Simulation summary

With GGA-PBE, we obtain for B5 N4 P1 [R3m, rhombohedral] (-4.5% biaxial strain in the (0001) plane, other dimensions held) a calculated band gap of 0.00 eV.

With DFT-LDA, we obtain for B1 N1 [P-6m2, hexagonal] (started as P-6m2) a formation energy of -1.53 eV per atom. Experimentally, B1 N1 (hexagonal, P63/mmc) has a formation enthalpy of -60.7 kcal/mol (298 K, combustion calorimetry).

With GGA-PBEsol, we obtain for O4 Ru1 Ta1 [P21/c, monoclinic] (remark: doubtful) a near-Fermi-level density of states (DOS, window half-width ≈ 0.4 eV) of 0.535 states/eV per atom and a spin polarisation near the Fermi level of -30.94 %.

Calculations on B4AsPN2 [P-42m] with PET-OMAD-S (machine-learned potential) yield a polycrystalline shear modulus in the Voigt-Reuss-Hill approximation of 161.3 GPa, a VRH Young's modulus of 385.5 GPa, an elastic modulus C11 of 369.3 GPa, an elastic modulus C12 of 110.6 GPa, an elastic modulus C13 of 131.4 GPa and an elastic modulus C33 of 418.6 GPa.

Calculations on ordered PbS0.5Se0.5 [Amm2, orthorhombic] with DFT-LDA yield a calculated Eg (direct) of 0.779 eV. In the lab, PbS0.5Se0.5 (alloy, Fm-3m) shows a band gap of 0.33 eV (300 K).

With GGA-PBE, we obtain for La1 Lu2 O6 Y1 [P-3m1, trigonal] (remark: without LO-TO splitting) a highest Γ-point phonon frequency of 579 cm-1.

With GGA-PBE, we obtain for Ca3 Ge5 Si1 [R3, rhombohedral] (-0.8% biaxial strain in the (0001) plane) a near-Fermi-level density of states (DOS, window half-width ≈ 0.2 eV) of 0.117 states/eV per atom, an E(ε) − E(0) of 1.183 meV per atom and a mean in-plane stress σ∥ (positive = tensile) of -0.981 GPa.

With GGA-PBE, we obtain for Cl1 Cu1 La1 N1 [R3m, rhombohedral] (at 3 GPa) a volume of 22.4 A^3/atom.

With rev-vdW-DF2, we obtain for Ge1 Pt1 Sb2 Te5 [P3m1, trigonal] (+1.5% biaxial strain in the (0001) plane) a cell length a of 4.223 Å, a c of 16.53 Å, a ρ_calc of 7.473 g/cm³, an average distance from each atom to its closest neighbor of 2.923 Å, a shortest Pt–neighbor distance in the first coordination shell of 2.786 Å and a longest center-to-vertex distance in the Pt coordination polyhedron of 2.797 Å.

With PBE+D3, we obtain for ordered CdS0.5Te0.5 [P3m1, trigonal] (-1% uniaxial strain along [11-20]) a volume of 29.9 A^3/atom.

Calculations on Cl1 Ga2 Sb1 [P-6m2, hexagonal] (at 1 GPa) with DFT-LDA yield a calculated band gap of 0.00 eV.

Calculations on ordered In0.25Ga0.5Al0.25As [Pm, monoclinic] with B3PW91 yield a calculated Eg (direct) of 1.096 eV.

Calculations on zinc-blende GaSb [F-43m] with r2SCAN+D4 yield a ν (Hill average) of 0.254, an estimated Vickers hardness (empirical correlation) of 4.808 GPa, a polycrystalline P-wave velocity of 4.160 km/s, a transverse wave speed cT in a polycrystalline solid of 2.389 km/s and a Debye temperature (elastic) of 258.6 K. Experiment gives it a Poisson's ratio of 0.3 (sphalerite), a Knoop hardness of 448 kgf/mm² (single crystal), a longitudinal speed of sound of 4.3 km/s, a transverse speed of sound of 2.52 km/s and a Debye temperature of 266 K.

With GGA-PBE, we obtain for ordered AgCl0.5Br0.5 [Imma, orthorhombic] (+2.4% biaxial strain in the (001) plane) a longest center-to-vertex distance in the Ag coordination polyhedron of 2.956 Å and a relative change in the (001) interplanar spacing of -3.187 %.

Calculations on Al1 As1 Ga1 N1 [P3m1, trigonal] (-2.4% biaxial strain in the (0001) plane, other dimensions held) with GGA-PBEsol yield an average distance from each atom to its closest neighbor of 2.037 Å, a shortest N–neighbor distance in the first coordination shell of 1.873 Å and a longest center-to-vertex distance in the N coordination polyhedron of 2.077 Å.

With PBE+D3, we obtain for P1 Sn1 [P-3m1, trigonal] a near-Fermi-level density of states (DOS, window half-width ≈ 0.2 eV) of 0.211 states/eV per atom and an average Fermi velocity of 4.884 10⁵ m/s.

Calculations on a sheet of FeGaO2Br2 with PBE+U (remark: doubtful) yield an E_vac − E_CBM of 4.77 eV.

Calculations on cubic MgO2 with GGA-PBE yield a relative energy E_rel (reference: R-3m structure) of -66.29 meV per atom.

Calculations on Fe5 Ni3 Pt2 [P2/m, monoclinic] (at 8 GPa) with GGA-PBEsol yield a longest center-to-vertex distance in the Fe coordination polyhedron of 2.661 Å and a dilatation ΔV/V of -3.300 %.

With PBE+U, we obtain for MnInAlO4 [Imma] a formation energy of -2.47 eV per atom.

Calculations on Ag2 In1 Sn1 [P3m1, trigonal] (+1.6% biaxial strain in the (0001) plane, other dimensions held) with r²SCAN (remark: doubtful) yield a near-Fermi-level density of states (DOS, window half-width ≈ 0.2 eV) of 0.359 states/eV per atom.

Calculations on Au1 Cl6 Cu5 [R3, rhombohedral] with PET-OMat-S (machine-learned potential) yield a formation energy of -0.43 eV per atom.

With GGA-PBEsol, we obtain for SiWO5 [Pm] (+1% biaxial strain in the (001) plane) (remark: doubtful) an electron effective mass m* of 2.10 m_e.

Calculations on half-Heusler ThNiSn with AM05 yield a ν (Hill average) of 0.291, a polycrystalline P-wave velocity of 4.243 km/s, a transverse wave speed cT in a polycrystalline solid of 2.305 km/s and a Debye temperature (elastic) of 269.9 K.